Relaxed structures from a DFT study of interstitial Mo in As2Se3 (P21/c)

They can include metastable forms and reference structures, such as a clean host or a free molecule. Learned potentials proposed many of the starting structures, and made any amorphous part.

A periodic cell (As24MoSe36, charge +6), relaxed in DD-RSH-CAM with forces of up to 0.19 eV/Å left:
61
Lattice="0 9.9959 0 0.1042 0 12.0943 12.9675 0 0.0064" pbc="T T T"
As 8.209 6.758 0.136
As 12.562 6.884 0.113
As 3.627 7.26 0.213
Mo 2.306 9.982 0.165
Se 8.849 8.803 1.187
Se 1.997 2.071 1.264
Se 6.155 1.887 1.419
Se 0.251 8.9 1.371
Se 10.56 1.947 1.451
Se 3.983 9.327 1.617
Se 2.367 5.938 1.778
Se 6.545 6.023 1.766
Se 11.118 5.976 1.823
As 10.367 8.016 2.852
As 1.743 7.844 3.074
As 4.825 2.961 3.182
As 9.226 2.969 3.161
As 6.739 7.836 3.229
As 0.138 2.958 3.369
Se 4.237 0.887 4.225
Se 8.681 0.927 4.249
Se 12.841 0.749 4.263
Se 8.896 6.867 4.487
Se 4.913 7.056 4.556
Se 11.054 3.694 4.717
Se 0.337 6.897 4.718
Se 1.894 3.772 4.786
Se 6.39 3.761 4.816
As 2.57 1.724 5.808
As 7.105 1.767 5.896
As 11.376 1.625 5.977
As 1.791 8.19 6.227
As 10.249 8.192 6.219
As 6.085 8.383 6.224
Se 2.579 6.148 7.198
Se 10.908 6.133 7.222
Se 3.999 2.913 7.404
Se 6.4 6.26 7.384
Se 12.798 2.889 7.505
Se 8.473 2.988 7.501
Se 4.503 9.19 7.825
Se 0.196 8.987 7.861
Se 8.763 9 7.916
As 4.286 6.958 8.673
As 12.511 6.899 8.851
As 2.48 2.06 9.041
As 8.199 6.929 8.972
As 11.435 1.829 9.196
As 7.158 1.887 9.205
Se 2.077 4.139 10.141
Se 6.384 3.916 10.259
Se 11.099 3.914 10.318
Se 11.21 7.964 10.613
Se 2.234 8.168 10.59
Se 4.138 1.086 10.678
Se 6.911 7.987 10.688
Se 8.744 1.171 10.861
Se 13.037 1.164 10.986
As 0.483 3.39 11.776
As 4.872 3.065 11.917
As 9.357 3.188 11.93

A periodic cell (As24MoSe36, charge +5, net moment 1 μB), relaxed in DD-RSH-CAM:
61
Lattice="0 9.9959 0 0.1042 0 12.0943 12.9675 0 0.0064" pbc="T T T"
As 8.192 6.759 0.15
As 12.534 6.832 0.118
Mo 2.237 9.948 0.101
As 3.594 7.276 0.206
Se 8.832 8.81 1.19
Se 6.091 1.911 1.412
Se 1.965 2.129 1.388
Se 0.199 8.868 1.356
Se 10.579 1.946 1.458
Se 3.999 9.34 1.542
Se 2.361 5.971 1.806
Se 6.539 6.03 1.792
Se 11.068 5.977 1.84
As 10.343 8.026 2.862
As 1.708 7.895 3.067
As 4.809 2.996 3.203
As 9.229 2.963 3.174
As 6.717 7.859 3.243
As 0.232 2.939 3.266
Se 12.877 0.771 4.225
Se 4.228 0.915 4.228
Se 8.649 0.908 4.245
Se 8.864 6.889 4.502
Se 4.901 7.069 4.575
Se 0.305 6.932 4.714
Se 10.945 3.695 4.762
Se 1.902 3.782 4.775
Se 6.407 3.761 4.826
As 2.589 1.757 5.826
As 11.379 1.639 5.927
As 7.095 1.757 5.904
As 1.748 8.208 6.237
As 10.226 8.213 6.228
As 6.073 8.39 6.253
Se 10.862 6.141 7.221
Se 2.568 6.171 7.187
Se 4.021 2.96 7.407
Se 6.396 6.269 7.387
Se 8.469 2.949 7.523
Se 12.776 2.909 7.489
Se 4.484 9.208 7.845
Se 0.173 8.977 7.898
Se 8.743 9.002 7.936
As 4.23 6.99 8.704
As 12.472 6.873 8.855
As 8.173 6.922 8.98
As 2.515 2.111 9.061
As 7.128 1.891 9.227
As 11.458 1.853 9.201
Se 2.101 4.18 10.175
Se 6.387 3.94 10.26
Se 11.04 3.918 10.301
Se 2.227 8.093 10.524
Se 11.189 7.945 10.624
Se 4.119 1.153 10.706
Se 6.88 7.974 10.702
Se 8.712 1.158 10.875
Se 0.12 1.194 11.014
As 4.839 3.155 11.926
As 9.36 3.174 11.934
As 0.589 3.378 11.872

A periodic cell (As24MoSe36, net moment 2 μB), relaxed in DD-RSH-CAM with forces of up to 0.15 eV/Å left:
61
Lattice="0 9.9959 0 0.1042 0 12.0943 12.9675 0 0.0064" pbc="T T T"
As 0.038 5.93 0.137
As 8.077 6.769 0.118
As 3.75 6.867 0.074
Mo 11.241 7.677 0.752
Se 8.868 8.882 1.09
Se 4.379 8.866 1.175
Se 0.17 9.159 1.256
Se 10.459 1.956 1.502
Se 1.996 2.054 1.496
Se 6.185 2.127 1.462
Se 2 6.131 1.705
Se 11.46 5.485 1.833
Se 6.566 6.003 1.824
As 5.95 8.086 2.832
As 1.608 8.242 2.893
As 10.308 8.501 2.976
As 0.508 2.98 3.176
As 9.13 3.024 3.233
As 4.792 3.115 3.183
Se 12.874 0.914 4.247
Se 4.246 1.018 4.2
Se 8.461 0.974 4.274
Se 9.074 7.019 4.43
Se 0.237 7.124 4.536
Se 4.588 7.073 4.529
Se 2.017 3.831 4.843
Se 6.344 3.92 4.834
Se 10.713 3.793 4.873
As 2.7 1.81 5.894
As 11.368 1.759 5.93
As 6.967 1.897 5.925
As 1.633 8.241 6.192
As 6.029 8.218 6.154
As 10.301 8.216 6.151
Se 2.3 6.199 7.219
Se 6.602 6.179 7.223
Se 10.935 6.2 7.239
Se 12.751 2.929 7.546
Se 4.06 3.001 7.517
Se 8.414 3.038 7.519
Se 4.507 9.061 7.844
Se 8.672 9.065 7.752
Se 0.108 9.057 7.857
As 3.896 6.97 8.84
As 8.211 6.988 8.842
As 12.41 7.029 8.968
As 2.726 1.896 9.216
As 11.392 1.856 9.248
As 7.029 2.046 9.233
Se 2.015 3.942 10.23
Se 10.932 3.964 10.31
Se 6.435 4.128 10.253
Se 10.855 8.148 10.42
Se 2.497 8.008 10.548
Se 6.826 7.956 10.6
Se 12.972 0.915 10.795
Se 4.316 1.216 10.892
Se 8.575 1.256 10.892
As 0.567 2.957 11.913
As 4.894 3.277 11.922
As 9.312 3.25 11.961

A periodic cell (As24MoSe36, charge -2), relaxed in DD-RSH-CAM with forces of up to 0.13 eV/Å left:
61
Lattice="0 9.9959 0 0.1042 0 12.0943 12.9675 0 0.0064" pbc="T T T"
As 4.06 6.327 0.099
As 8.316 6.763 0.205
Mo 1.732 7.364 0.598
Se 4.515 8.494 1.045
Se 8.903 8.829 1.202
Se 0.177 9.211 1.255
Se 6.172 2.018 1.485
Se 1.886 2.108 1.491
Se 10.532 2.1 1.494
Se 2.655 5.509 1.806
Se 10.96 5.918 1.85
Se 6.915 5.933 1.996
As 6.096 8.025 2.825
As 10.457 8.01 2.863
As 1.579 8.387 2.908
As 4.81 3.029 3.219
As 0.513 3.106 3.215
As 9.139 3.134 3.192
Se 4.238 0.933 4.22
Se 8.568 1.012 4.183
Se 12.807 1.028 4.235
Se 0.257 7.025 4.468
Se 4.686 7.064 4.554
Se 8.902 7.13 4.568
Se 2.076 3.81 4.904
Se 6.366 3.821 4.884
Se 10.66 3.918 4.871
As 2.694 1.737 5.906
As 7.041 1.772 5.891
As 11.308 1.869 5.912
As 1.582 8.239 6.072
As 6.022 8.208 6.236
As 10.357 8.221 6.191
Se 2.33 6.293 7.214
Se 11.022 6.215 7.257
Se 6.593 6.197 7.352
Se 8.393 2.935 7.549
Se 12.719 2.991 7.544
Se 4.052 2.9 7.555
Se 12.991 9.156 7.714
Se 4.46 9.158 7.843
Se 8.842 9.03 7.922
As 8.276 6.935 8.923
As 12.644 7.094 8.88
As 3.654 7.225 9.041
As 11.349 1.903 9.224
As 2.657 1.847 9.256
As 7.029 1.894 9.266
Se 2.089 3.974 10.227
Se 10.75 3.997 10.227
Se 6.407 3.984 10.252
Se 2.045 8.426 10.359
Se 6.938 7.892 10.686
Se 11.326 7.861 10.719
Se 4.208 1.071 10.928
Se 12.867 1.125 10.895
Se 8.591 1.161 10.943
As 4.871 3.142 11.928
As 0.558 3.206 11.933
As 9.24 3.231 11.94
As 12.732 6.31 12.075

A periodic cell (As24MoSe36, charge -2, net moment 2 μB), relaxed in DD-RSH-CAM:
61
Lattice="0 9.9959 0 0.1042 0 12.0943 12.9675 0 0.0064" pbc="T T T"
As 3.868 6.17 0.131
As 8.317 6.757 0.172
Mo 1.718 7.547 0.642
Se 4.439 8.385 0.956
Se 8.957 8.82 1.163
Se 12.878 9.245 1.336
Se 1.972 2.024 1.522
Se 6.181 1.967 1.506
Se 10.51 2.092 1.505
Se 11.111 5.941 1.808
Se 6.893 5.923 1.941
Se 2.525 5.591 1.968
As 6.005 7.988 2.776
As 10.568 8.075 2.8
As 1.491 8.623 2.923
As 4.807 3.017 3.216
As 0.594 3.086 3.211
As 9.098 3.092 3.207
Se 4.248 0.927 4.239
Se 8.552 0.983 4.213
Se 12.827 1.053 4.307
Se 4.631 7.045 4.533
Se 0.354 7.078 4.45
Se 8.986 7.061 4.489
Se 2.133 3.799 4.916
Se 6.358 3.813 4.886
Se 10.615 3.938 4.864
As 2.715 1.73 5.941
As 7.021 1.77 5.913
As 11.313 1.92 5.937
As 10.373 8.177 6.124
As 1.641 8.266 6.101
As 6.01 8.192 6.2
Se 11.028 6.179 7.223
Se 2.353 6.294 7.237
Se 6.593 6.184 7.318
Se 4.076 2.909 7.58
Se 8.374 2.946 7.56
Se 12.728 3.024 7.575
Se 12.986 9.142 7.704
Se 4.506 9.158 7.84
Se 8.858 9.017 7.856
As 12.631 7.064 8.832
As 8.292 6.926 8.869
As 3.662 7.248 9.06
As 11.372 1.907 9.245
As 2.687 1.849 9.281
As 7.006 1.902 9.271
Se 10.716 3.986 10.233
Se 2.132 3.977 10.267
Se 6.392 3.984 10.276
Se 2.088 8.511 10.341
Se 6.952 7.865 10.651
Se 11.317 7.868 10.669
Se 4.24 1.047 10.94
Se 8.569 1.143 10.938
Se 12.89 1.15 10.921
As 9.214 3.209 11.943
As 4.878 3.112 11.962
As 0.646 3.19 12.004
As 12.684 6.315 12.011

A periodic cell (As24MoSe36, charge -1, net moment 3 μB), relaxed in DD-RSH-CAM:
61
Lattice="0 9.9959 0 0.1042 0 12.0943 12.9675 0 0.0064" pbc="T T T"
As 12.503 6.555 0.027
As 3.945 6.108 0.071
As 8.272 6.733 0.171
Mo 1.892 7.534 0.642
Se 4.454 8.348 0.896
Se 8.887 8.806 1.161
Se 12.955 9.155 1.287
Se 6.208 1.901 1.51
Se 1.868 2.009 1.517
Se 10.519 2.102 1.514
Se 2.663 5.537 1.948
Se 6.86 5.903 1.948
Se 11.082 5.971 1.855
As 5.965 7.964 2.786
As 10.432 8.073 2.853
As 1.526 8.567 2.934
As 4.819 2.954 3.203
As 0.55 3.102 3.232
As 9.085 3.075 3.214
Se 4.247 0.88 4.248
Se 8.558 0.962 4.216
Se 12.787 1.059 4.285
Se 4.605 7.022 4.538
Se 0.36 7.082 4.459
Se 8.966 7.07 4.525
Se 2.135 3.793 4.902
Se 6.344 3.794 4.872
Se 10.595 3.943 4.871
As 2.719 1.729 5.931
As 7.024 1.762 5.91
As 11.29 1.927 5.945
As 1.642 8.279 6.112
As 5.995 8.203 6.181
As 10.383 8.209 6.163
Se 11.057 6.196 7.221
Se 2.329 6.291 7.225
Se 6.599 6.186 7.279
Se 4.087 2.901 7.566
Se 8.37 2.952 7.551
Se 12.724 3.053 7.558
Se 12.995 9.155 7.721
Se 4.493 9.149 7.821
Se 8.852 9.015 7.878
As 12.649 7.075 8.844
As 8.282 6.904 8.853
As 3.667 7.229 9.024
As 2.696 1.869 9.276
As 7.034 1.878 9.265
As 11.353 2 9.253
Se 6.408 3.946 10.284
Se 2.199 4 10.278
Se 10.707 4.068 10.268
Se 2.1 8.484 10.335
Se 6.935 7.838 10.63
Se 11.273 7.939 10.641
Se 4.238 1.021 10.923
Se 8.623 1.153 10.926
Se 12.887 1.253 10.936
As 4.915 3.052 11.97
As 9.208 3.215 11.963
As 0.66 3.272 11.992

A periodic cell (As24MoSe36, charge +1, net moment 1 μB), relaxed in r2SCAN+rVV10:
61
Lattice="0 9.9959 0 0.1042 0 12.0943 12.9675 0 0.0064" pbc="T T T"
As 0.441 3.185 0
As 3.829 6.8 0.226
As 8.067 6.751 0.178
As 12.428 6.76 0.169
Se 0.102 8.829 1.179
Se 8.757 8.802 1.181
Se 4.417 8.889 1.24
Se 6.11 2.014 1.302
Se 10.652 1.977 1.443
Se 1.98 2.099 1.508
Se 2.281 5.945 1.914
Se 10.911 5.913 1.88
Se 6.547 6.024 1.935
As 10.309 8.026 2.871
As 1.679 8.077 2.864
As 5.987 8.162 2.921
As 9.165 2.982 3.147
As 4.902 3.079 3.155
As 0.585 3.074 3.286
Se 8.618 0.857 4.154
Se 12.971 0.926 4.218
Se 4.326 0.985 4.209
Se 8.894 6.998 4.572
Se 0.298 7.058 4.603
Se 4.585 7.089 4.608
Se 6.625 3.836 4.708
Se 10.706 3.788 4.83
Se 2.149 3.864 4.943
As 7.09 1.768 5.827
As 11.373 1.722 5.858
As 2.885 1.851 6.013
As 6.043 8.234 6.201
As 10.312 8.199 6.177
As 1.67 8.283 6.217
Se 10.951 6.148 7.23
Se 6.699 6.169 7.226
Se 2.333 6.24 7.264
Se 4.438 3.174 7.433
Se 8.556 2.885 7.482
Se 12.769 2.975 7.462
Se 4.582 9.083 7.939
Se 8.829 9.055 7.925
Se 13.006 9.069 7.884
As 8.232 6.942 8.931
As 3.913 6.976 8.937
As 12.498 6.953 8.914
As 2.353 1.265 9.186
As 7.181 1.828 9.176
As 11.42 1.968 9.173
Mo 3.87 3.212 9.848
Se 6.484 4.073 10.05
Se 10.897 4.047 10.251
Se 1.975 4.452 10.413
Se 6.79 7.954 10.634
Se 0.281 1.21 10.74
Se 2.487 7.898 10.679
Se 11.111 7.955 10.657
Se 3.912 0.981 10.876
Se 8.691 1.168 10.909
As 9.364 3.213 11.968
As 5.161 3.729 12.016

A periodic cell (As24MoSe36, charge +1, net moment 1 μB), relaxed in r2SCAN+rVV10:
61
Lattice="0 9.9959 0 0.1042 0 12.0943 12.9675 0 0.0064" pbc="T T T"
As 12.526 6.811 0.006
As 7.911 6.267 0.085
As 3.707 6.783 0.133
Se 4.381 8.828 1.192
Se 9.159 9.015 1.225
Se 1.96 2.041 1.444
Se 10.585 2.098 1.422
Se 12.791 8.786 1.361
Se 6.281 2.042 1.467
Se 11.096 5.543 1.688
Se 2.175 5.949 1.85
Se 6.587 5.923 2.051
Mo 9.201 6.784 2.253
As 1.652 8.028 2.927
As 5.891 8.168 2.925
As 10.719 8.73 2.915
As 0.573 3.043 3.187
As 9.159 3.02 3.164
As 4.84 3.054 3.17
Se 0.066 0.927 4.217
Se 4.242 0.941 4.176
Se 8.489 0.913 4.162
Se 0.303 7.021 4.639
Se 4.515 7.111 4.619
Se 8.633 6.822 4.668
Se 10.739 3.756 4.836
Se 2.121 3.848 4.87
Se 6.373 3.827 4.874
As 11.402 1.713 5.884
As 2.76 1.796 5.924
As 7.029 1.762 5.9
As 10.187 8.145 6.087
As 1.698 8.274 6.242
As 5.982 8.227 6.274
Se 10.923 6.131 7.157
Se 2.366 6.208 7.27
Se 6.446 6.16 7.393
Se 8.486 2.907 7.493
Se 12.774 2.938 7.498
Se 4.178 2.998 7.528
Se 8.745 9.011 7.892
Se 0.101 9.07 7.882
Se 4.454 9.139 7.947
As 12.486 6.922 8.815
As 8.17 6.917 8.945
As 3.907 7.014 8.954
As 7.085 1.834 9.18
As 11.393 1.919 9.237
As 2.763 1.97 9.23
Se 6.525 3.972 10.165
Se 2.161 4.083 10.221
Se 10.791 4.051 10.187
Se 11.091 7.897 10.593
Se 2.42 8.019 10.657
Se 6.962 7.982 10.799
Se 8.655 1.107 10.861
Se 4.315 1.193 10.92
Se 12.97 1.167 10.922
As 0.643 3.236 11.932
As 5.005 3.245 11.923
As 9.243 3.196 11.875

A periodic cell (As24MoSe36, charge -1, net moment 1 μB), relaxed in r2SCAN+rVV10:
61
Lattice="0 9.9959 0 0.1042 0 12.0943 12.9675 0 0.0064" pbc="T T T"
As 12.637 6.322 0.192
As 3.965 6.741 0.164
Mo 10.285 7.385 0.597
Se 0.184 8.522 1.069
Se 4.591 8.825 1.16
Se 8.807 9.24 1.313
Se 1.881 1.961 1.489
Se 6.214 2.066 1.488
Se 10.55 2.091 1.501
Se 6.723 5.903 1.827
Se 11.177 5.498 1.859
Se 2.574 5.895 1.971
As 1.775 8.004 2.841
As 6.174 8.055 2.82
As 10.346 8.501 2.919
As 0.496 3.011 3.207
As 4.771 3.071 3.186
As 9.14 3.09 3.23
Se 4.22 0.937 4.186
Se 12.883 0.905 4.221
Se 8.479 0.995 4.258
Se 0.329 7.022 4.548
Se 4.672 7.077 4.501
Se 9.037 7.067 4.455
Se 2.042 3.815 4.89
Se 10.716 3.814 4.923
Se 6.289 3.91 4.868
As 11.348 1.735 5.931
As 2.705 1.752 5.911
As 6.969 1.862 5.925
As 10.33 8.255 6.125
As 1.69 8.202 6.221
As 6.075 8.238 6.167
Se 6.716 6.195 7.207
Se 2.302 6.167 7.301
Se 11.001 6.26 7.268
Se 4.082 2.958 7.545
Se 12.732 2.935 7.561
Se 8.395 3.01 7.552
Se 8.701 9.167 7.727
Se 4.528 9.053 7.889
Se 0.184 9.151 7.895
As 3.968 6.93 8.896
As 8.292 7.079 8.857
As 12.342 7.194 9.092
As 6.995 1.905 9.22
As 2.688 1.905 9.25
As 11.316 1.882 9.259
Se 2.087 4.016 10.245
Se 6.361 4.016 10.193
Se 10.74 4.023 10.224
Se 10.725 8.452 10.408
Se 2.584 7.891 10.652
Se 6.913 7.948 10.65
Se 4.243 1.138 10.94
Se 12.865 1.087 10.949
Se 8.533 1.152 10.912
As 4.886 3.22 11.945
As 0.58 3.153 11.955
As 9.22 3.228 11.951
As 8.235 6.32 11.987
